Ge$_{2}$Si$_{4}$WZr$_{2}$ (C222, no. 21) by hybrid DFT (HSE06) → calculated bandgap 0.0 eV
Al$_{3}$Si$_{2}$Ti$_{3}$Zn (P$\bar{6}$2m, no. 189), at the lattice parameters of Sc$_{3}$ZnAl$_{3}$Si$_{2}$ by PBEsol+DMFT → calculated bandgap 0.0 eV
CaMgP$_{4}$Si$_{2}$ (I$\bar{4}$, no. 82) by hybrid DFT (HSE06) → calculated bandgap 2.0 eV
Fe7Ni (Im-3m) by HSEsol → calculated bandgap 0.0 eV
PtMn (P4/mmm), -1.6% uniaxial strain along [001] by hybrid DFT (HSE06) → calculated bandgap 0.0 eV; vs lab value: unstrained PtMn (P4/mmm): band gap = 0 eV (metallic, no gap)
NaBiHf2O6 (Imm2) by DFT (LDA) → calculated bandgap 3.1 eV
FeCr$_{2}$S$_{4}$ (iron chromium sulfide) (C2/m, no. 12), at 6 GPa by hybrid DFT (HSE06) → calculated bandgap 0.0 eV
ordered Mg$_{0.5}$Zn$_{0.5}$O (I4$_{1}$/amd, no. 141) by hybrid DFT (HSE06) → calculated bandgap 3.8 eV; vs lab value: Mg0.5Zn0.5O (alloy, P63mc): band gap = 4.5 eV (film)